Computed values

compound  space group  observed  theory  result
CdMg3STe3  R3m  -  PBEsol  elastic constant C13 28.49 GPa; elastic constant C33 62.16 GPa; elastic constant C44 11.59 GPa; Poisson's ratio (Hill average) 0.355; longitudinal speed of sound in a polycrystal 3.815 km/s; transverse speed of sound in a polycrystal 1.807 km/s
Au3Cu  Pmm2  Au3Cu (Pm-3m): volume = 17.07 Å³/atom (diffraction)  MS-PBEl  volume 15.9 Å³ per atom